DFT results

Compound  Symmetry  Case  Method  Result  experiment
ruthenium palladium germanide RuPdGe₂  Pmn2₁  -  r²SCAN  a-axis lattice constant 3.233 angstrom; b 5.753 angstrom; c-axis lattice parameter 6.577 angstrom; volumetric mass density 9.577 g cm⁻³; ⟨dNN⟩ 2.476 angstrom; minimum distance from Pd to its nearest neighbors 2.454 angstrom  -
In₂Ga₂Se₃Te  Cm  -  PBE+D3(BJ)  a-axis lattice constant 16.50 angstrom; b 3.989 angstrom; c-axis lattice parameter 6.926 angstrom; volumetric mass density 5.400 g cm⁻³; ⟨dNN⟩ 2.556 angstrom; conventional-cell β 98.22 °  -
Hf2S2SeTe  Pm  -1.5% uniaxial strain along [010]  PBE+D3(BJ)  a-axis lattice constant 6.273 angstrom; b 3.519 angstrom; c-axis lattice parameter 13.02 angstrom; volumetric mass density 7.256 g cm⁻³; ⟨dNN⟩ 2.596 angstrom; minimum distance from Te to its nearest neighbors 2.837 angstrom  -
Ti-Pd-Zn compound Ti₂PdZn  P4/mmm  (001) biaxial strain, ε = -1%  PBEsol  a-axis lattice constant 3.167 angstrom; c-axis lattice parameter 6.003 angstrom; volumetric mass density 7.378 g cm⁻³; ⟨dNN⟩ 2.692 angstrom; minimum distance from Zn to its nearest neighbors 2.689 angstrom; longest Zn bond length in the first coordination shell 3.167 angstrom  -
palmierite-type Sr₃V₂O₈  -  ε_[0001] = +2.4%, uniaxial  PBEsol  a-axis lattice constant 5.533 angstrom; c-axis lattice parameter 20.53 angstrom; volumetric mass density 4.510 g cm⁻³; ⟨dNN⟩ 1.895 angstrom; minimum distance from V to its nearest neighbors 1.706 angstrom; longest V bond length in the first coordination shell 1.715 angstrom  unstrained Sr3V2O8 (trigonal R-3m): a = 5.622, c = 20.115 Å (300 K, powder XRD)
TiSi₂O₆  C222  P = 2 GPa  PBEsol  a-axis lattice constant 5.120 angstrom; b 9.348 angstrom; c-axis lattice parameter 5.795 angstrom; volumetric mass density 2.395 g cm⁻³; ⟨dNN⟩ 1.635 angstrom; mean distance between the titanium site and the 4 closest atoms 1.792 angstrom  -
PbHgSSe  P3m1  at 2 GPa  PBE  a-axis lattice constant 4.362 angstrom; c-axis lattice parameter 23.27 angstrom; volumetric mass density 6.740 g cm⁻³; ⟨dNN⟩ 2.692 angstrom; mean distance between the mercury site and the 4 closest atoms 2.659 angstrom  -
8H-ZnS  P6₃mc  ε_[0001] = +1.5%, uniaxial  PBE  a-axis lattice constant 3.833 angstrom; c-axis lattice parameter 25.52 angstrom; volumetric mass density 3.986 g cm⁻³; ⟨dNN⟩ 2.359 angstrom; minimum distance from S to its nearest neighbors 2.359 angstrom; longest S bond length in the first coordination shell 2.376 angstrom  unstrained ZnS (8H, P63mc): a = 3.82, c = 24.96 Å; unstrained ZnS (phase not stated): density 4.1 g/cm³ (Ag-activated, small amount)
silver lithium fluoride AgLi₂F₃  Immm  P = 4.5 GPa  PBEsol  a-axis lattice constant 2.843 angstrom; b 4.586 angstrom; c-axis lattice parameter 9.345 angstrom; volumetric mass density 4.872 g cm⁻³; ⟨dNN⟩ 1.967 angstrom; mean distance between the silver site and the 6 closest atoms 2.367 angstrom  -
barium silver antimonide Ba₂AgSb  Fm3̄m  -  PBE  a-axis lattice constant 8.371 angstrom; volumetric mass density 5.709 g cm⁻³; ⟨dNN⟩ 3.625 angstrom; minimum distance from Sb to its nearest neighbors 3.625 angstrom; longest Sb bond length in the first coordination shell 3.625 angstrom  -
sodium silver chloride NaAgCl₂  P3m1  -  r²SCAN  a-axis lattice constant 3.957 angstrom; c-axis lattice parameter 19.08 angstrom; volumetric mass density 3.885 g cm⁻³; ⟨dNN⟩ 2.781 angstrom  -
Ti₅C₂N₃  I4/mmm  ε_[001] = +1.5%, uniaxial  PBE  a-axis lattice constant 3.019 angstrom; c-axis lattice parameter 21.74 angstrom; volumetric mass density 5.119 g cm⁻³; ⟨dNN⟩ 2.135 angstrom; minimum distance from C to its nearest neighbors 2.134 angstrom; longest C bond length in the first coordination shell 2.180 angstrom  -
barium lead titanium oxide BaPbTi₂O₆  Amm2  P = 3 GPa  PBEsol  a-axis lattice constant 7.826 angstrom; b 5.588 angstrom; c-axis lattice parameter 5.622 angstrom; volumetric mass density 7.243 g cm⁻³; ⟨dNN⟩ 2.038 angstrom; minimum distance from Pb to its nearest neighbors 2.493 angstrom  -
Fe-Pd-Ni-Pt compound FePdNiPt  P4/mmm  (001) biaxial strain, ε = +2.4%  PBEsol  a-axis lattice constant 3.866 angstrom; c-axis lattice parameter 7.094 angstrom; volumetric mass density 13.03 g cm⁻³; ⟨dNN⟩ 2.578 angstrom; minimum distance from Ni to its nearest neighbors 2.531 angstrom; longest Ni bond length in the first coordination shell 2.734 angstrom  -
lithium chromium manganese oxide Li₄Cr₃Mn₃O₁₂  F222  -  PBE+U  a-axis lattice constant 5.671 angstrom; b 8.891 angstrom; c-axis lattice parameter 17.00 angstrom  -
zirconium titanium vanadium nitride ZrTi₃VN₅  I4mm  -  PBE  a-axis lattice constant 3.053 angstrom; c-axis lattice parameter 21.57 angstrom; volumetric mass density 5.880 g cm⁻³; ⟨dNN⟩ 2.085 angstrom  -
rutile IrO₂  -  ε_[110] = -1%, uniaxial  r²SCAN  a-axis lattice constant 4.465 angstrom; c-axis lattice parameter 3.172 angstrom; volumetric mass density 11.78 g cm⁻³; ⟨dNN⟩ 1.952 angstrom; minimum distance from Ir to its nearest neighbors 1.943 angstrom; longest Ir bond length in the first coordination shell 1.996 angstrom  unstrained IrO2 (P42/mnm): density 11.7 g/cm³; unstrained IrO2 (rutile, P42/mnm): a = 4.49, c = 3.14 Å
Bi2Sb4Te9  P-3m1  -  r2SCAN+D3(BJ)  a-axis lattice constant 4.315 angstrom; c-axis lattice parameter 31.11 angstrom; volumetric mass density 6.797 g cm⁻³; ⟨dNN⟩ 3.054 angstrom; minimum distance from Te to its nearest neighbors 3.007 angstrom; longest Te bond length in the first coordination shell 3.240 angstrom  -
tungsten platinum sulfide WPt₂S₆  -  free-standing 2D crystal  PBEsol  a-axis lattice constant 5.790 angstrom; ⟨dNN⟩ 2.383 angstrom; thickness d from the bottommost to the topmost atom 2.951 angstrom  -
Ba2ZrTiO6  Amm2  +1% biaxial strain in the (001) plane  PBEsol  a-axis lattice constant 8.168 angstrom; b 5.909 angstrom; c-axis lattice parameter 5.848 angstrom; volumetric mass density 5.998 g cm⁻³; ⟨dNN⟩ 2.130 angstrom; minimum distance from O to its nearest neighbors 1.846 angstrom  -
ordered RuGe₀.₂₅Si₀.₇₅  R3  ε_[0001] = +4.5%, uniaxial  PBEsol  a-axis lattice constant 6.588 angstrom; c-axis lattice parameter 8.626 angstrom; volumetric mass density 8.623 g cm⁻³; ⟨dNN⟩ 2.397 angstrom; minimum distance from Ge to its nearest neighbors 2.492 angstrom; longest Ge bond length in the first coordination shell 2.985 angstrom  -
TaNb3Se8  P2/m  +0.75% uniaxial strain along [100]  PBEsol  a-axis lattice constant 5.786 angstrom; b 3.396 angstrom; c-axis lattice parameter 13.02 angstrom; volumetric mass density 7.087 g cm⁻³; ⟨dNN⟩ 2.548 angstrom; minimum distance from Nb to its nearest neighbors 2.547 angstrom  -
RbCoRe2O8  P-3m1  -  PBE+U  a-axis lattice constant 5.839 angstrom; c-axis lattice parameter 7.639 angstrom  -
cubic LaTiO₃  -  -  PBEsol  a-axis lattice constant 3.907 angstrom; volumetric mass density 6.537 g cm⁻³; ⟨dNN⟩ 2.115 angstrom  a = 3.92 Å (diffraction)